DFT results

Task: estimate the r²SCAN result for BiSiTe3 [R-3].
Answer: r2SCAN band gap before spin-orbit correction 1.05 eV
In experiments on it, the band gap is 0.25 eV (infrared absorption edge).

Task: estimate the r²SCAN result for strontium carbide-II.
Answer: r2SCAN band gap before spin-orbit correction 2.53 eV

Task: estimate the r²SCAN result for Ba3B2S6 [C2/c].
Answer: r2SCAN band gap before spin-orbit correction 2.48 eV

Q: What does r²SCAN give for antimony sulfate [#167]?
A: The r2SCAN band gap before spin-orbit correction is 4.22 eV.

Task: estimate the r²SCAN result for ordered BiOI0.75Cl0.25 [#38].
Answer: r2SCAN band gap before spin-orbit correction 1.91 eV
Experiment gives BiOI0.75Cl0.25 (alloy, P4/nmm) a band gap of 1.81 eV (optical absorption edge).

Q: What does r²SCAN give for Ca2PbSi3O9 [#2]?
A: The r2SCAN band gap before spin-orbit correction is 4.95 eV.

Q: What does r²SCAN give for AcZnSnH [P3m1]?
A: The r2SCAN band gap before spin-orbit correction is 0.55 eV.

Task: estimate the r²SCAN result for Li3Sc3ZrSe8 [R-3m].
Answer: r2SCAN band gap before spin-orbit correction 1.20 eV

Task: estimate the r²SCAN result for C13H7F4N [#7].
Answer: r2SCAN band gap before spin-orbit correction 2.43 eV

Task: estimate the r²SCAN result for AgMoAsO6 [#163].
Answer: r2SCAN band gap before spin-orbit correction 0.09 eV

Q: What does r²SCAN give for C19H15N2P [#2]?
A: The r2SCAN band gap before spin-orbit correction is 2.96 eV.

Q: What does r²SCAN give for α-lead(II) oxide [#129]?
A: The r2SCAN band gap before spin-orbit correction is 1.53 eV.
In the lab, it shows a band gap of 1.8 eV (tetragonal alpha-PbO (litharge), single crystal, reflectivity).

Task: estimate the r²SCAN result for SrTiV2O8 [#15].
Answer: r2SCAN band gap before spin-orbit correction 2.84 eV

Q: What does r²SCAN give for C2H6AlF4N5 [Fdd2]?
A: The r2SCAN band gap before spin-orbit correction is 4.74 eV.

Task: estimate the r²SCAN result for RbCaBiI6 [#149].
Answer: r2SCAN band gap before spin-orbit correction 3.17 eV

Q: What does r²SCAN give for Rb5Zr2F13 [#12]?
A: The r2SCAN band gap before spin-orbit correction is 7.02 eV.

Q: What does r²SCAN give for K2SrCl4 [#55]?
A: The r2SCAN band gap before spin-orbit correction is 5.87 eV.

Task: estimate the r²SCAN result for NaPbClF2 [#63].
Answer: r2SCAN band gap before spin-orbit correction 4.67 eV

Task: estimate the r²SCAN result for LaIBr2 [Cmcm].
Answer: r2SCAN band gap before spin-orbit correction 2.62 eV

Task: estimate the r²SCAN result for Hg4SiS6 [Cc].
Answer: r2SCAN band gap before spin-orbit correction 0.72 eV

Q: What does r²SCAN give for CaSc2Se4 [#63]?
A: The r2SCAN band gap before spin-orbit correction is 0.84 eV.

Q: What does r²SCAN give for Ba2AgAs [#225]?
A: The r2SCAN band gap before spin-orbit correction is 0.45 eV.

Q: What does r²SCAN give for InSe3 [P1]?
A: The r2SCAN band gap before spin-orbit correction is 0.47 eV.

Q: What does r²SCAN give for Pd(NH3)2(NO2)2 [P-1]?
A: The r2SCAN band gap before spin-orbit correction is 2.36 eV.

Task: estimate the r²SCAN result for RbKSeO3 [#164].
Answer: r2SCAN band gap before spin-orbit correction 4.75 eV

Q: What does r²SCAN give for FrK2Sb [#225]?
A: The r2SCAN band gap before spin-orbit correction is 1.40 eV.

Task: estimate the r²SCAN result for SrLaAgSeS2 [#63].
Answer: r2SCAN band gap before spin-orbit correction 2.18 eV

Q: What does r²SCAN give for BaZrS3 [C2/m]?
A: The r2SCAN band gap before spin-orbit correction is 0.46 eV.
When BaZrS3 (distorted perovskite, Pnma) is measured, the band gap is 1.81 eV (ceramic, 300 K, photoluminescence).

Task: estimate the r²SCAN result for technetium dibromide [#12].
Answer: r2SCAN band gap before spin-orbit correction 0.79 eV

Q: What does r²SCAN give for Fr2NaAsBr6 [#225]?
A: The r2SCAN band gap before spin-orbit correction is 2.73 eV.

Task: estimate the r²SCAN result for C12H8P8 [#2].
Answer: r2SCAN band gap before spin-orbit correction 2.21 eV

Task: estimate the r²SCAN result for TlBiSeS [R3m].
Answer: r2SCAN band gap before spin-orbit correction 0.52 eV
In the lab, TlBiSeS (trigonal layered, hexagonal setting, S/Se disordered, R-3m) shows a band gap of 0.03 eV (2 K, infrared magneto-transmission).